Calculated properties

R-Nb2O5 (space group C2/m) / DFT-PBEsol / V/N: 14 Å^3/atom [measured: volume 14.64 Å³/atom (diffraction)]
La2PbHfO6 (space group R-3), at 3 GPa / DFT-PBE / V/N: 16 Å^3/atom
lanthanum yttriate (space group P3m1), uniaxial [1-100] strain of -0.75% / MACE-MPA-0 (machine-learned potential) / V/N: 15 Å^3/atom
ordered Nb0.5Ta0.5CrN (space group P4mm) / DFT-PBE (remark: doubtful) / V/N: 11 Å^3/atom
K2SeO (space group P63mc) / DFT (LDA) / V/N: 22 Å^3/atom
ordered Si0.5Ge0.5 (space group P-6m2) / MS2 / V/N: 21 Å^3/atom
ordered Zr0.2Ti0.8N (space group R-3m) / LAK / V/N: 10 Å^3/atom
PtZrS4 (space group P2/m), -3% (100) biaxial strain / DFT (LDA) / V/N: 18 Å^3/atom
WSSe (space group P-3m1), uniaxial [11-20] strain of +1.5% / GFN1-xTB (tight binding) / V/N: 18 Å^3/atom
Er2Mn3B6 (space group Cmmm) / DFT-PBE / V/N: 11 Å^3/atom
GeHfO4 (space group Cmmm) / DFT-PBE / V/N: 11 Å^3/atom [measured: GeHfO4 (I41/a): volume 10.34 Å³/atom (diffraction)]
LiMg2Mn3O8 (space group R3m), -2.4% biaxial strain in the (0001) plane / DFT-PBEsol / V/N: 10 Å^3/atom
Ga3PAs2 (space group Imm2) / GFN1-xTB (tight binding) / V/N: 23 Å^3/atom
ordered NiGe0.5Si0.5 (space group Pmc21), +0.5% (010) biaxial strain / DFT-PBEsol / V/N: 13 Å^3/atom
YbGePCl (space group R3m), +1.6% (0001) biaxial strain / rev-vdW-DF2 / V/N: 24 Å^3/atom
ordered Sn0.5Ge0.25Si0.25Se2 (space group Pmmm) / DFT-r2SCAN / V/N: 25 Å^3/atom
ordered In0.75Al0.25P0.5As0.5 (space group Amm2), ordered, space group Amm2, 42% unlike pairs / PET-OMat-S (machine-learned potential) / V/N: 26 Å^3/atom
ordered Mg0.2Cd0.2Hg0.6S (space group Imm2) / DFT-r2SCAN / V/N: 25 Å^3/atom
TiTaRu2 (space group Fm-3m) / DFT-PBE / V/N: 15 Å^3/atom
cadmoselite (cadmium(II) selenide), +1.6% (0001) biaxial strain / PW91 / V/N: 30 Å^3/atom [measured: unstrained CdSe (P63mc): volume 28.05 Å³/atom (diffraction)]
RuMo3Si8 (space group Cmmm), +2% uniaxial strain along [010] / PET-OMat-S (machine-learned potential) / V/N: 15 Å^3/atom
Ti2SiPb (space group P-6m2), -1.5% (0001) biaxial strain / DFT-PBEsol / V/N: 19 Å^3/atom
ordered In0.5Ga0.5N (space group P3m1), at p = 4 GPa / PET-MAD-S 1.6 (machine-learned potential) / V/N: 13 Å^3/atom
ordered AlAs0.5Sb0.5 (space group P3m1) / DFT-PBE / V/N: 27 Å^3/atom